Simulation summary

| compound | symmetry | case | observed | theory | calculated band gap [eV] |
|---|---|---|---|---|---|
| Ba2CoAgC | P4/mmm | at 3 GPa | - | mBEEF | 0.00 |
| Zr2TaSiC4 | P3m1 | -1.5% biaxial strain in the (11-20) plane | - | rev-vdW-DF2 | 0.00 |
| Ti2CSn | R-3m | - | - | hybrid DFT (HSE06) | 0.00 |
| Hf3S2SeTe3 | R3 | -3% biaxial strain in the (0001) plane, other dimensions held | - | HSE06+D3(BJ) | 0.00 |
| MgLuCu2 | Fm-3m | - | - | PBEsol+SOC | 0.00 |
| SrSi2 | P-3m1 | - | SrSi2 (P4132): band gap = 0.04 eV (infrared optical conductivity) | TPSS | 0.00 |
| brownmillerite-type Sr2In2O5 | - | -0.8% uniaxial strain along [100] | - | hybrid DFT (HSE06) | 2.35 |
| PdPbF6 | R-3m | - | - | evGW0@PBEsol | 4.43 |
| BaLaN4 | C2 | - | - | hybrid DFT (HSE06) | 0.00 |
| TaRuPt4 | F-43m | - | - | hybrid DFT (HSE06) | 0.00 |
| Pt4SeS3 | I-42m | - | - | DFT (r2SCAN) | 0.65 |
| LiCuSc2Se4 | I-42m | - | - | r²SCAN+D3(BJ)-ATM | 1.77 |
| Ti4PAsBiSb | P2/m | -3% biaxial strain in the (001) plane | - | LAK | 0.00 |
| TiVGe | I4/mmm | +1% uniaxial strain along [100] | - | hybrid DFT (HSE06) | 0.00 |
| ZrTa7 | P4/mmm | - | - | r²SCAN+rVV10 | 0.00 |
| Ta3Mo2 | I4/mmm | - | - | mBEEF | 0.00 |
| KGaTe2 | I4/mcm | - | - | vdW-DF | 0.84 |
| CaAl2B2O7 | R32 | - | - | DFT (LDA) | 4.63 |
| Mg2C3 | C2/m | +3.6% uniaxial strain along [001], other dimensions held | - | DFT (LDA) | 1.39 |
| Cu4Si2S4TeSe | Cm | - | - | DFT-PBEsol | 0.46 |
| Ge4Sn3C | Pm | - | - | hybrid DFT (HSE06) | 0.00 |
| Mg2Au4SeS7 | P1 | - | - | PBEsol0 | 2.05 |
| Ti3MoAl2 | P4/mmm | on the lattice of Ti3MoGa2 | - | DFT (LDA) | 0.00 |
| NbPt2 | Immm | +3% shear strain between [100] and [001] | - | hybrid DFT (HSE06) | 0.00 |
| Cu2Bi2O2SSe | P4mm | - | BiCuOS0.5Se0.5 (alloy, P4/nmm): band gap = 0.89 eV (infrared diffuse reflectance) | r²SCAN+rVV10 | 0.72 |
| Ta2NbWRu2 | Cmmm | at 20 GPa | - | hybrid DFT (HSE06) | 0.00 |
| RuLiZn2 | Fm-3m | - | - | PBEsol+DMFT | 0.00 |
| YNiCuSi2 | I-4m2 | - | - | DFT-PBEsol | 0.00 |
| TeO2 | C2 | at 6 GPa | TeO2 (P41212): optical gap = 3.69 eV (from a Tauc plot for an indirect gap, at room temperature, by diffuse reflectance, on a powder) | DD-r²SCANH | 4.15 |
| Cd2SO | P-4m2 | - | - | r²SCAN0 | 1.89 |
| Cu2HgSiSTeSe2 | Cm | - | - | HSE03 | 0.83 |
| NiCu | Pmmn | - | - | DFT (r2SCAN) | 0.00 |